DFT results

MACE-MPA-0 (machine-learned potential) predicts that NbRu2Co in P4/mmm has an average volume per atom of 14.0 Å^3/atom.
DFT (PBE) gives CoPtNi6 in P4/mmm an average volume per atom of 11.6 Å^3/atom.
DFT (PBE) gives OsPAs in Pmn21 (P = 8 GPa) a lowest zone-center optical phonon frequency (negative if imaginary) of 138.6 cm^-1.
DFT (PBE) predicts that an isolated sheet of LiCuBr2 (-1% in-plane uniaxial strain perpendicular to the shortest lattice vector) (remark: doubtful: the reference from which the result counts may be unsound) has an ionization potential of 5.48 eV.
rigid-ion Morse (force field) gives TiSn3O8 in Immm (-3% uniaxial deformation along [100]) an average volume per atom of 11.4 Å^3/atom.
DFT (PBEsol) gives Ga3As2Sb in Imm2 (+1.5% biaxial strain in the (001) plane, other dimensions held) (remark: doubtful) a total energy per atom referenced to zero strain of 4.275 meV/atom.
DFT (PBEsol) predicts that ScAlO3 in R32 (+0.5% uniaxial deformation along [0001]) has a lattice parameter a of 5.058 Å, a cell parameter along the c axis of 13.64 Å, a ρ_calc of 3.956 g/cm^3, an avg. NN distance r_NN of 1.957 Å, a shortest center-to-vertex distance in the Sc coordination polyhedron of 2.010 Å and a longest Sc bond length in the first coordination shell of 2.195 Å. In the lab, unstrained ScAlO3 (perovskite, Pnma) shows a density of 4.28 g/cm³.
DFT (PBEsol) gives Ga4AlN5 in R3m a directional harmonic mean hole mass ⟨1/m_h*⟩⁻¹ of 0.442 m0.
DFT-LDA gives Heusler Ru2HfSn a computed band gap of 0.00 eV.
LAK gives PbSiC2 in R3m an E_f of 0.88 eV atom⁻¹.
DFT (PBEsol) gives Fe2ZrSi2 in I4/mmm an electronic density of states near the Fermi level (within about 0.2 eV) of 0.759 states/eV per atom, an unscreened plasma energy averaged over polarisation directions of 4.161 eV, an in-plane Drude plasma frequency of 3.721 eV, a Drude plasma energy ħω_p along the c axis of 4.924 eV, a direction-averaged resistivity scaling figure of merit (ρ_0λ) of 11.11 10⁻¹⁶ Ω m² and a basal-plane resistivity scaling figure of merit (ρ_0λ) of 12.34 10⁻¹⁶ Ω m².
GFN1-xTB (tight binding) predicts that SnGe6C in P3m1 (+3% uniaxial deformation along [0001]) has an average volume per atom of 22.2 Å^3/atom.
WC predicts that AgInOS in R3m has a computed band gap of 0.00 eV.
HSE06@PBE gives a sheet of CdPSe3 (+4% biaxial strain in its plane) an ionization potential of 6.31 eV.
PET-OMat-S (machine-learned potential) gives YbC6 in P63/mmc (-2.25% biaxial strain in the (0001) plane, other dimensions held) (remark: without LO-TO splitting) a highest Γ-point phonon frequency of 1616 cm^-1. In the lab, unstrained YbC6 (stage-1 graphite intercalation compound, P63/mmc) shows a highest zone-centre phonon of 1515 cm⁻¹ (300 K, micro-Raman).
DFT-LDA predicts that Ga3AlP3Sb in Amm2 has a lowest zone-center optical phonon frequency (negative if imaginary) of 53.69 cm^-1.
DFT (PBEsol) predicts that La4Y2O9 in C2/m (biaxially strained by -2.25% in the (100) plane, cell otherwise fixed) has a directional harmonic mean hole mass ⟨1/m_h*⟩⁻¹ of 1.456 m0, a total energy per atom referenced to zero strain of 16.60 meV/atom and a mean biaxial stress (tension positive) of -8.223 GPa.
WC predicts that WMo in Cmmm has a lowest zone-center optical phonon frequency (negative if imaginary) of 142.6 cm^-1.
DFT (PBEsol) predicts that RbO in P-62m has an average volume per atom of 20.6 Å^3/atom.
r2SCAN+SOC predicts that PbHgSTe in P4/mmm has an electronic density of states near the Fermi level (within about 0.2 eV) of 0.356 states/eV per atom.
LDA+U predicts that corundum-type Ti2O3 (remark: doubtful) has an electronic density of states near the Fermi level (within about 0.2 eV) of 0.189 states/eV per atom.
PET-OMat-S (machine-learned potential) predicts that Re3B in Cmcm has an average volume per atom of 12.6 Å^3/atom. In the lab, it shows a volume of 12.21 Å³/atom (diffraction).
r2SCAN meta-GGA predicts that Co2PtNi in Pmmm has a ρ_calc of 12.78 g/cm^3, an avg. NN distance r_NN of 2.448 Å, a lattice parameter a of 2.593 Å, a b-axis length of 3.643 Å, a cell parameter along the c axis of 5.110 Å and an average of the 12 shortest interatomic distances from the Co site of 2.576 Å.
GFN1-xTB (tight binding) gives Ti4S3Se4Te in P3m1 (remark: doubtful: it relaxed to a cell whose proportions differ from the given one's by over 8%) a lowest zone-center optical phonon frequency (negative if imaginary) of -29.71 cm^-1.